Calculations on BiSbF6 in No. 38 with MS2 (remark: doubtful: the cell and its end members may not have kept one structure) yield a mixing energy relative to BiF3 and SbF3 in the Cmcm structure of 10.89 meV/atom. With PBEsol, we obtain for Li2CdSnS4 in No. 121 (-3% biaxial strain in the (001) plane) an average volume per atom of 21.7 A^3/atom. Experimentally, unstrained Li2CdSnS4 (Pmn21) has a volume of 22.48 Å³/atom (296 K, diffraction). With GW (G₀W₀@HSE06), we obtain for ZnSnP2 in No. 115 (at 8 GPa) a calculated minimum direct band gap of 1.843 eV. Experimentally, ZnSnP2 (chalcopyrite, I-42d) at ambient pressure has a band gap of 1.45 eV. With r2SCAN+D3(BJ), we obtain for Ba2GeI6 in No. 166 (remark: doubtful) a c of 63.24 Å. With PBEsol, we obtain for SrMg2PtZn in No. 107 a lowest zone-center optical phonon frequency (negative if imaginary) of 82.63 1/cm, a phonon-induced electrical resistivity parallel to the basal plane at 300 K of 15.00 uOhm cm, a phonon-limited resistivity along the c axis at 300 K of 13.32 uOhm cm, an electron-phonon coupling parameter of 0.328 and an electronic mean free path at T = 300 K of 10.79 nm. Calculations on scheelite-type CaMoO4 with HSE06 yield an average volume per atom of 13.1 A^3/atom. Measurements on CaMoO4 (I41/a) find a volume of 12.99 Å³/atom (298 K, diffraction). Calculations on FePd2Cu in No. 123 (-1.5% uniaxial strain along [001]) with r2SCAN+rVV10 yield an average volume per atom of 13.3 A^3/atom. Calculations on SrAgO2 in No. 12 (+2.4% uniaxial strain along [001]) with r2SCAN+D3(BJ) yield an average volume per atom of 15.3 A^3/atom. With HSE12s, we obtain for CsNaCrCl6 in No. 149 a total magnetic moment per atom of 0.22 μ_B/atom. With HSE06, we obtain for IrPt4 in No. 87 (-1% uniaxial strain along [110]) an average DOS within approximately ±0.2 eV of the Fermi level of 0.982 states/eV per atom, an E_strain of 0.793 meV/atom and a uniaxial stress (+ tensile, − compressive) of -1.987 GPa. With PBEsol+DMFT, we obtain for RuAl3 in No. 59 a largest persistent d-electron local moment in the paramagnet of 0.117 Bohr magnetons, a largest instantaneous d-electron local moment of 1.464 Bohr magnetons and a quasiparticle mass enhancement 1/Z of 1.109. With r²SCAN, we obtain for ordered K2S0.5Te0.5 in No. 166 a lowest zone-center optical phonon frequency (negative if imaginary) of 53.36 1/cm, an isotropic average of the lattice thermal conductivity tensor at 300 K of 1.385 W m⁻¹ K⁻¹, a κ_lat ⊥ c at 300 K of 1.382 W m⁻¹ K⁻¹, a c-axis phonon thermal conductivity κph at T = 300 K of 1.390 W m⁻¹ K⁻¹ and an average lattice thermal conductivity of the isotopically pure crystal at 300 K of 1.391 W m⁻¹ K⁻¹. With PBEsol, we obtain for Ti4As5 in No. 87 (remark: without LO-TO splitting) a maximum zone-center phonon frequency (no LO-TO splitting) of 292 1/cm. With PBEsol, we obtain for Mg3Cd3Zn2O8 in No. 99 a lowest zone-center optical phonon frequency (negative if imaginary) of 50.85 1/cm. With SevenNet-0 (machine-learned potential), we obtain for LaZnGa2 in No. 123 a GH of 24.63 GPa, a polycrystalline Young's modulus (Hill) of 64.84 GPa, an elastic constant C11 of 77.27 GPa, an elastic constant C12 of 47.33 GPa, an elastic constant C13 of 48.76 GPa and an elastic constant C33 of 87.18 GPa. Calculations on Hf2Ta3VC6 in P-3m1 with PBEsol (remark: without LO-TO splitting) yield a maximum zone-center phonon frequency (no LO-TO splitting) of 715 1/cm. Calculations on Na2SrSnCl6 in No. 146 with PBEsol+D3 (remark: doubtful: it relaxed to a cell whose proportions differ from the given one's by over 8%) yield a hole effective mass mh* harmonically averaged over directions of 4.746 m0, a GH of 6.56 GPa, a polycrystalline Young's modulus (Hill) of 17.95 GPa, an elastic constant C11 of 40.08 GPa and an elastic constant C12 of 25.34 GPa. Calculations on Mg3La3Sc3Cd2In in No. 44 with MACE-MPA-0 (machine-learned potential) yield a formation energy of -0.21 eV per atom. Calculations on HfRuRhIn in No. 216 with WC yield an average DOS within approximately ±0.2 eV of the Fermi level of 0.124 states/eV per atom. Calculations on In2SnTeO8 in No. 65 (at 6 GPa) with HSE06 yield a lattice parameter a of 6.580 Å, a cell parameter along the b axis of 6.848 Å, a c of 6.362 Å, a density ρ of 6.997 g/cc, a mean nearest-neighbour (NN) spacing of 1.950 Å and a smallest first-neighbour distance of tin of 1.953 Å. With PET-MAD-S 1.6 (machine-learned potential), we obtain for BAl2PAs2 in No. 119 a GH of 57.83 GPa, a polycrystalline Young's modulus (Hill) of 141.6 GPa, an elastic constant C11 of 166.6 GPa, an elastic constant C12 of 26.18 GPa, an elastic constant C13 of 56.76 GPa and an elastic constant C33 of 158.7 GPa. With LDA, we obtain for At2Cl in No. 5 (remark: doubtful) a hole effective mass mh* harmonically averaged over directions of 1.218 m0. Calculations on Nb5W in No. 12 with r²SCAN (remark: without LO-TO splitting) yield a maximum zone-center phonon frequency (no LO-TO splitting) of 214 1/cm. Calculations on Ga2GeSe in I-42d with r²SCAN (remark: without LO-TO splitting) yield a maximum zone-center phonon frequency (no LO-TO splitting) of 296 1/cm. Calculations on Ti3Ge in No. 223 with r²SCAN (remark: without LO-TO splitting) yield a maximum zone-center phonon frequency (no LO-TO splitting) of 347 1/cm. Calculations on K2NaPO4 in No. 82 with WC (remark: doubtful: it includes the strain energy of another functional's geometry) yield a formation energy of -2.20 eV per atom. Calculations on TaMo2Mn in No. 71 with PBEsol yield an average DOS within approximately ±0.2 eV of the Fermi level of 0.686 states/eV per atom, an avg. Fermi velocity vF of 5.198 10⁵ m/s, a GH of 106.8 GPa, a polycrystalline Young's modulus (Hill) of 282.2 GPa, a Poisson's ratio νH in the Hill approximation of 0.321 and a polycrystalline longitudinal elastic wave velocity vl of 5.790 km/s. Calculations on Ga3In2P4Sb in No. 44 with HSE06 yield a calculated minimum direct band gap of 0.840 eV. With PBEsol, we obtain for NiCuAl in No. 38 an elastic Debye temperature θD of 437.3 K. Calculations on ScRhPt2 in No. 123 with HSE06 yield an average DOS within approximately ±0.2 eV of the Fermi level of 0.621 states/eV per atom and an avg. Fermi velocity vF of 5.289 10⁵ m/s. Calculations on Mo3S4SeTe in No. 8 with rVV10 yield a calculated VBM–CBM gap of 0.75 eV. With LDA (VWN), we obtain for V5Co in No. 123 an average DOS within approximately ±0.2 eV of the Fermi level of 1.112 states/eV per atom.